DFT results

compound	space group	case	method	remark	result	observed
Cs3CdH5	I4/mcm	-	HSE06	-	computed widest gap near the Fermi level 3.644 eV; computed gap between filled and empty levels 3.644 eV	-
BiTe2Br4	P-1	selenium atom occupying a tellurium lattice site (site 2 of 2), site fraction 1/8	HSEsol	-	computed widest gap near the Fermi level 1.400 eV; computed gap between filled and empty levels 1.400 eV	-
MgZn6S3Te4	Cm	P substituting for Te (site 3 of 4), 1 in 12	HSE06	-	computed widest gap near the Fermi level 1.910 eV; computed gap between filled and empty levels 0.000 eV	-
Ba2SiS4 (barium orthothiosilicate)	P21/m	-	HSE06	-	computed widest gap near the Fermi level 4.167 eV; computed gap between filled and empty levels 4.167 eV	-
K2NaInI4	P2/m	Br substituting for I (next to 1 In, 3 K and 2 Na), 4.17% Br	PBEsol	-	computed widest gap near the Fermi level 2.599 eV; computed gap between filled and empty levels 2.599 eV	-
In3AlAs4	Amm2	-	GW (G₀W₀@HSE06)	-	computed widest gap near the Fermi level 0.922 eV; computed gap between filled and empty levels 0.922 eV	-
Sr2ScBiO6	P21/c	calcium atom occupying a scandium lattice site, site fraction 1/4	r2SCAN	-	computed widest gap near the Fermi level 2.680 eV; computed gap between filled and empty levels 0.000 eV	-
InAlS3	-	Se substituting for S (site 1 of 3) in a sheet, 1 in 24	HISS	-	computed widest gap near the Fermi level 3.537 eV; computed gap between filled and empty levels 3.537 eV	-
SnGeN2	Ima2	aluminum atom occupying a tin lattice site, site fraction 1/8	HSE06	-	computed widest gap near the Fermi level 0.339 eV; computed gap between filled and empty levels 0.000 eV	-
TeO3 (tellurium(VI) oxide)	R-3c	manganese atom occupying a tellurium lattice site, dopant: Mn, 25%	HSE06	-	computed widest gap near the Fermi level 2.023 eV; computed gap between filled and empty levels 0.000 eV; net spin moment of the cell 1 μB; largest spin moment on one atom 2.515 μB	undoped TeO3 (VF3-type rhombohedral (phase I, beta-TeO3), R-3c): band gap 3.25 eV (powder)
Ca2Mn2O2SSe	P1	-	DD-RSH-CAM	-	computed widest gap near the Fermi level 3.731 eV; computed gap between filled and empty levels 3.731 eV; largest spin moment on one atom 4.263 μB	-
orthorhombic indium(II) sulfide	-	palladium atom occupying a sulfur lattice site, site fraction 1/16	SCAN+rVV10	-	computed widest gap near the Fermi level 1.029 eV; computed gap between filled and empty levels 1.029 eV	undoped InS (orthorhombic, Pnnm): band gap 2.07 eV (4.2 K)
glaserite-type Rb3NaRu2O8	-	neutral rubidium vacancy (6-fold site), 42-atom simulation cell	HSE06	-	computed widest gap near the Fermi level 1.941 eV; net spin moment of the cell 11 μB; largest spin moment on one atom 0.749 μB	-
K3B6O10Br	R3m	rubidium atom occupying a potassium lattice site, site fraction 1/6	HSE06	-	computed widest gap near the Fermi level 6.620 eV; computed gap between filled and empty levels 6.620 eV	-
spinel cadmium indium oxide	-	bismuth atom occupying an indium lattice site, site fraction 1/8	HSE06	-	computed widest gap near the Fermi level 1.506 eV; computed gap between filled and empty levels 1.506 eV	-
MgNbOsGa	F-43m	-	HSE06	-	computed widest gap near the Fermi level 0.931 eV; computed gap between filled and empty levels 0.931 eV	-
B5P2AsSb2	C2	Se substituting for Sb, 1 in 8	r2SCAN	-	computed widest gap near the Fermi level 1.184 eV; computed gap between filled and empty levels 0.000 eV	-
Hf3Ti2S10	-	selenium atom occupying a sulfur lattice site (site 3 of 5) in a sheet, site fraction 1/20	HISS	-	computed widest gap near the Fermi level 1.790 eV; computed gap between filled and empty levels 1.790 eV	-
LaCuSe2	P21/c	-	r2SCANh	-	computed widest gap near the Fermi level 1.768 eV; computed gap between filled and empty levels 1.768 eV	-
CsRbTeSe	P3m1	neutral selenium vacancy, 36-atom simulation cell	DD-r2SCANH	-	computed widest gap near the Fermi level 2.392 eV; computed gap between filled and empty levels 2.392 eV	-
KNbO3 (potassium metaniobate)	Amm2	-	PBEsol	-	computed widest gap near the Fermi level 1.958 eV; computed gap between filled and empty levels 1.958 eV	-
Ba2AgSbO6	I4/m	neutral oxygen vacancy (5-fold site), 50-atom simulation cell	BEEF-vdW	doubtful	computed widest gap near the Fermi level 0.908 eV	-
Sr2ZnO2I2	C2/m	-	DD-r2SCANH	-	computed widest gap near the Fermi level 5.401 eV; computed gap between filled and empty levels 5.401 eV	-
rock salt scandium(III) nitride	-	sodium atom occupying a scandium lattice site, site fraction 1/16	HSE06	-	computed widest gap near the Fermi level 1.175 eV; computed gap between filled and empty levels 0.000 eV	undoped ScN (Fm-3m): band gap 0.9 eV
IrSF	R3m	antimony atom occupying a sulfur lattice site, site fraction 1/16	rVV10	-	computed widest gap near the Fermi level 0.867 eV; computed gap between filled and empty levels 0.000 eV	-
Ga3Al2PAs4	P1	neutral aluminum-on-arsenic antisite defect (site 4 of 4), 30-atom simulation cell	N12-SX	doubtful: the moment doesn't fit the electron count, so bands are partly filled on this k-mesh	computed widest gap near the Fermi level 1.194 eV; computed gap between filled and empty levels 0.000 eV; net spin moment of the cell 1 μB; largest spin moment on one atom 0.080 μB	-
CsPbBiCl6	P312	neutral chlorine interstitial, 27-atom simulation cell	HSE06	-	computed widest gap near the Fermi level 3.137 eV; computed gap between filled and empty levels 0.935 eV; net spin moment of the cell 1 μB; largest spin moment on one atom 0.208 μB	-
Na2MgSnSe4	I-4	lead atom occupying a sodium lattice site (site 1 of 2), site fraction 1/8	HSE06	-	computed widest gap near the Fermi level 1.942 eV; computed gap between filled and empty levels 0.000 eV	-
LiOsF6	R-3	chlorine atom occupying a fluorine lattice site, dopant: Cl, 16.7%	HSE06	-	computed widest gap near the Fermi level 2.914 eV; computed gap between filled and empty levels 2.914 eV; net spin moment of the cell 3 μB; largest spin moment on one atom 1.683 μB	-
beta-iron disilicide	-	-	AM05+SOC	-	computed widest gap near the Fermi level 0.673 eV; computed gap between filled and empty levels 0.673 eV	band gap 0.87 eV (β, pseudo-direct, approximate)
Ga7PAs6	Cm	-	HSE06	-	computed widest gap near the Fermi level 1.538 eV; computed gap between filled and empty levels 1.538 eV	-
Ga5Al2As2Sb5	P1	bismuth atom occupying an antimony lattice site (site 1 of 5), site fraction 1/10	GW (G₀W₀@r2SCAN)	-	computed widest gap near the Fermi level 0.789 eV; computed gap between filled and empty levels 0.789 eV	-